Computed values

Compound; Symmetry; expt.; Functional; Volume [Å³ per atom]
BaIrO3 (barium iridium oxide); C2/c, monoclinic; BaIrO3 (Pm-3m): volume = 13.79 Å³/atom (diffraction); r²SCAN; 13.7
Na2AlGeO3N; Pmn21, orthorhombic; -; HSE06; 12.8
Tl2BiSc5Te10 (thallium bismuth scandium telluride); C2/m, monoclinic; -; HSE06; 33.2
BaSnSb2 (barium tin antimonide); I-42d, tetragonal; -; r2SCAN+rVV10; 37.5
PF3; P63mc; -; rev-vdW-DF2; 18.1
LiCa2Ga2N2F; I4/mmm, tetragonal; -; r²SCAN; 14.7
Bi(IO3)(SO4); P21/c, monoclinic; -; r2SCAN+rVV10; 12.8
intermetallic ZnAl5; P63/mmc, hexagonal; -; r²SCAN; 15.7
Ti2Al2N (titanium aluminum nitride); P-3m1, trigonal; -; r2SCAN+D4; 13.6
Pt2Te (platinum telluride); P63/mmc, hexagonal; -; r²SCAN; 19.6
Be2N; R-3m; -; r2SCAN+D3; 8.2
GeSbS; Pnna; -; HSE06+D3; 26.4
CsCuO2 (cesium copper oxide); Cmcm, orthorhombic; volume = 21.59 Å³/atom (diffraction); r2SCAN+U; 21.9
Ni11BeGe4 (nickel beryllium germanide); I41/amd, tetragonal; -; r²SCAN; 10.9
BaCoO2 (barium cobalt oxide); P3121, trigonal; volume = 16.62 Å³/atom (diffraction); r2SCAN+U; 16.8
TaSiAs; P4/nmm; volume = 16.03 Å³/atom (diffraction); r2SCAN+rVV10; 16.0
B2 RhAl; Pm-3m; -; GGA-PBEsol; 13.1
CsTiO(NO3)3; P21, monoclinic; -; r²SCAN; 16.2
TaS2 (tantalum sulfide); P63mc, hexagonal; TaS2 (Fmm2): volume = 35.06 Å³/atom (diffraction); optB86b-vdW; 19.5
intermetallic HfTiTa2Al3; P-6m2, hexagonal; -; r²SCAN; 17.2
intermetallic Ta2WOs; Fm-3m, cubic; -; r²SCAN; 16.3
GeSb2Te; R3m, rhombohedral; -; r²SCAN; 31.9
LiIn4Se5; R-3m; -; r²SCAN; 24.6
Sr4In2S5 (strontium indium sulfide); R-3m, rhombohedral; -; r²SCAN; 27.4